First-principles data

| Compound | Symmetry | System | Theory | Remark | Result | experimental value |
|---|---|---|---|---|---|---|
| tetragonal Bi1 Ni1 Pd6 | P4/mmm | -2% uniaxial strain along [001] | MS-B86bl | - | net moment 0.23 μB per atom | - |
| monoclinic Al1 As1 S2 | P2/c | at 1.5 GPa | r2SCAN | - | density of states within about 0.2 eV of the Fermi level 0.154 states/eV per atom | - |
| ZrCdMg2 | P4/mmm | - | PET-MAD-S 1.6 (machine-learned potential) | - | bulk modulus 61 GPa | - |
| tetragonal Ag1 Bi1 Sn1 | P4/nmm | - | SevenNet-0 (machine-learned potential) | - | volume 28.0 Å³ per atom | - |
| tetragonal Ag1 Al3 Co3 | I4mm | on the lattice of Co3AgCu3 | PBEsol | - | density of states within about 0.2 eV of the Fermi level 0.557 states/eV per atom; spin polarisation near the Fermi level -36.41 %; largest spin moment on one atom 1.671 μB | - |
| rhombohedral Al3 B1 N5 Sc1 | R3m | - | HSE06 | - | volume 10.3 Å³ per atom | - |
| MnFe5Al6 | P4/mmm | +1.12% shear strain between [110] and [001] | PBEsol | - | mean distance to the nearest neighbour 2.459 Å; shortest distance from Al to its first shell of neighbours 2.436 Å; longest distance from Al to its first shell of neighbours 2.856 Å | - |
| orthorhombic Co1 Cu3 | Cmcm | spins up-down-up-down | HISS | - | density of states within about 0.4 eV of the Fermi level 0.263 states/eV per atom; largest spin moment on one atom 1.919 μB | - |
| Tl2TeO4 | I4/mmm | - | r2SCAN | without LO-TO splitting | top optical phonon 729 cm⁻¹ | - |
| brookite TiO2 | Pbca | -0.75% uniaxial strain along [100] | r2SCAN | - | volume 10.7 Å³ per atom | unstrained TiO2 (Pbca): volume = 10.72 Å³/atom (diffraction) |
| orthorhombic Al12 Ta3 W1 | Immm | +1% biaxial strain in the (001) plane | mBEEF | - | density of states within about 0.4 eV of the Fermi level 0.278 states/eV per atom | - |
| tetragonal As1 Fe1 O6 Sr2 | I4/m | spins alternating (001) planes | r2SCAN | - | onset of strong absorption (10 per μm) 2.420 eV; reflectance at 589 nm 22.98 %; refractive index at 589 nm 2.838; extinction coefficient at 589 nm 0.094; refractive index at 193 nm 1.707; extinction coefficient at 193 nm 0.374 | - |
| cubic Cr1 Ru1 | Pm-3m | - | r2SCAN | - | density of states within about 0.2 eV of the Fermi level 1.339 states/eV per atom; mean Fermi velocity 2.746 10⁵ m/s; spin polarisation near the Fermi level 87.09 %; shear modulus (Hill average) 57.93 GPa; Young's modulus (Hill average) 159.4 GPa; elastic constant C11 240.0 GPa | - |
| tetragonal Ga1 Nb2 | I4/mmm | - | PBEsol | - | energy of formation -0.22 eV per atom | - |
| monoclinic N2 Se2 Sr5 | C2/m | - | HSE06 | - | volume 26.5 Å³ per atom | - |
| orthorhombic Cs3 Nb1 O4 | Imm2 | +1.5% biaxial strain in the (001) plane, other dimensions held | vdW-DF | - | energy relative to the unstrained cell 2.039 meV/atom; mean in-plane stress, positive in tension 0.694 GPa | - |
| rhombohedral Ge3 S4 Zn1 | R-3m | - | PBEsol | - | volume 18.2 Å³ per atom | - |
| tetragonal K1 P1 Sr1 | P4/nmm | - | DD-RSH-CAM | - | calculated band gap 1.99 eV | - |
| Mg12Zn2In3Ga | P-6 | - | PBEsol | - | density of states within about 0.4 eV of the Fermi level 0.391 states/eV per atom | - |
| trigonal Be1 Cd3 Mg2 S6 | P3m1 | - | r2SCAN | - | elastic constant C13 45.88 GPa; elastic constant C33 120.2 GPa; elastic constant C44 16.02 GPa; Poisson's ratio (Hill average) 0.384; longitudinal speed of sound in a polycrystal 4.855 km/s; transverse speed of sound in a polycrystal 2.106 km/s | - |
| ZrTi2PdNi3P4 | Pm | -1.5% biaxial strain in the (001) plane | r2SCAN | - | lattice constant a 6.089 Å; lattice constant b 3.586 Å; lattice constant c 7.013 Å; density 6.435 g/cm³; mean distance to the nearest neighbour 2.322 Å; shortest distance from Zr to its first shell of neighbours 2.574 Å | - |
| C9H5N | P-1 | at 1 GPa | rVV10 | without LO-TO splitting | top optical phonon 3138 cm⁻¹ | - |
| monoclinic Bi1 Na1 S8 W2 | C2/m | - | HSE06 | - | volume 23.7 Å³ per atom | - |
| ScInSe3 | R3m | on the lattice of YInSe3 | HSEsol | - | calculated band gap 1.40 eV | - |
| tetragonal Li4 Mn1 Te4 | I-42m | - | r2SCAN | - | volume 28.5 Å³ per atom | - |
| monoclinic Al1 Lu2 Nb1 O7 | Cm | +1.6% biaxial strain in the (001) plane | vdW-DF-cx | doubtful | mean electron mass 2.57 electron masses | - |
| IrMn | P4/mmm | - | HSE06 | - | net moment 0.00 μB per atom | - |
| rhombohedral CdCN2 (cadmium carbodiimide) | R-3m | - | r2SCAN | doubtful | hole mass (harmonic mean over directions) 0.858 m_e | - |
| trigonal In2 S1 Si1 Te2 | P3m1 | - | PET-MAD-S 1.6 (machine-learned potential) | - | shear modulus (Hill average) 21.17 GPa; Young's modulus (Hill average) 52.08 GPa; elastic constant C11 76.05 GPa; elastic constant C12 24.29 GPa; elastic constant C13 18.50 GPa; elastic constant C33 36.02 GPa | - |
| rhombohedral C2 Hf3 N3 W2 | R3m | - | r2SCAN | - | density of states within about 0.2 eV of the Fermi level 0.386 states/eV per atom | - |
| tetragonal In1 Ni1 Pd1 Sb1 | P4mm | - | LAK | - | density of states within about 0.2 eV of the Fermi level 0.382 states/eV per atom; mean Fermi velocity 5.770 10⁵ m/s | - |
| tetragonal In1 Na1 Se2 | I-42d | - | r2SCAN+rVV10 | - | hole mass (harmonic mean over directions) 0.554 m_e | - |